DFT results

Compound	Space group	Method	Result	measured
Li4CuCl5	C2/m	HSE	calculated Eg^dir 4.82 eV	-
GdNiAu	No. 44	GGA-PBE	D_calc 11.47 g/cm3; ΔE vs. competing phases 85 meV per atom; E_coh 4.39 eV per atom; density of states at the Fermi level 0.70 per eV per atom	-
NaLaTi2O6	No. 155	r²SCAN	calculated VBM–CBM gap 2.53 eV	-
CsMn2Zn2As3	P4mm	r²SCAN	maximum local magnetic moment 3.97 μB; magnetization 0.00 T; lowest energy among non-FM spin configurations, referenced to FM -401 meV per magnetic atom	-
Li3SbO4	No. 13	r²SCAN+rVV10	calculated VBM–CBM gap 4.11 eV	-
Mn2O3	No. 71	r²SCAN	cell volume per atom 10.6 Å3/atom	Mn2O3 (Ia-3): volume 10.44 Å³/atom (diffraction)
KPt2S3	No. 166	r²SCAN	r2SCAN-calculated ε_inf 7.47	-
IrBe	Pm-3m	GGA-PBE	cell volume per atom 11.0 Å3/atom	-
LuMnSi2	No. 63	r²SCAN	G 75 GPa; elastic modulus (E) 188 GPa	-
PuZn2Al2	I4/mmm	GGA-PBE	maximum local magnetic moment 5.13 μB; magnetization 0.00 T; absolute value of the spin polarization at EF 0.0 %; lowest energy among non-FM spin configurations, referenced to FM -12 meV per magnetic atom	-
LiY4Sn4	No. 14	GGA-PBE	formation enthalpy -0.71 eV per atom	-
LiUIr2	No. 225	GGA-PBE	cell volume per atom 17.0 Å3/atom	-
La7Ir2P6	No. 164	the learned potential PET-MAD, at its own relaxed structure and not DFT's	volume after relaxation with a machine-learning potential only 26.33 Å3/atom; formation energy from geometry optimization with a machine learning interatomic potential alone -1.569 eV per atom; energy above hull after MLIP-only relaxation 27 meV per atom	-
ThPt3B	No. 99	GGA-PBE	D_calc 16.30 g/cm3; ΔE vs. competing phases -41 meV per atom; E_coh 6.76 eV per atom; density of states at the Fermi level 0.55 per eV per atom	-
ThCo3Ni2	No. 191	r²SCAN+rVV10	magnetization M 0.00 μB/atom	-
CaSO4	I41/a	r²SCAN+U	magnetization M 0.00 μB/atom	-